MnCoZn4 (space group P4/mmm) by WC -> net magnetization 0.42 Bohr magnetons per atom
Y2SeS2 (space group C2/c) by DFT (r2SCAN) (remark: doubtful) -> hole effective mass (harmonic mean over directions) 0.831 m0
Mg2HgZn3Se6 (space group P3m1), in the unit cell of Mg2HgZn3S6 by GW (G₀W₀@r²SCAN) -> theoretical energy gap 1.95 eV
CGe2Si5 (space group Pmm2) by DFT (LDA) -> enthalpy of formation 0.23 eV/atom
AgLa (space group Pm-3m) by DFT-PBEsol -> K_0 57 GPa [experimental value: bulk modulus = 48.9 GPa (270 K, from measured elastic constants)]
CuIrGeS4 (space group Imma) by DFT-PBEsol -> m_e* 0.39 m0
LiRhS2 (space group P-3m1) by PET-MAD-S 1.6 (machine-learned potential) -> enthalpy of formation -1.01 eV/atom
Sr3In (space group P4/mmm) by PET-OMAD-S (machine-learned potential) -> lowest zone-centre optic mode frequency (negative when imaginary) 54.17 cm^-1
TaWSe3Te (space group P3m1) by HSE06+D3(BJ) -> enthalpy of formation -0.60 eV/atom
PdAuIn2 (space group P4/mmm), at 10 gigapascals by MACE-MPA-0 (machine-learned potential) -> cell volume per atom 17.7 A^3/atom
YRuCu (space group Imma), +2% biaxial strain in the (001) plane by DFT-PBEsol -> DOS within ~0.2 eV of E_F 0.707 states/eV per atom, strain energy per atom 7.552 meV atom⁻¹, mean biaxial stress (tension positive) 3.417 GPa
CSi2 (space group P2/m) by DFT (r2SCAN) -> mass density 2.924 g/cm³, average nearest-neighbor distance 1.880 angstrom, unit-cell parameter a 5.689 angstrom, b 3.143 angstrom, cell length c 8.684 angstrom, conventional-cell β 94.07 °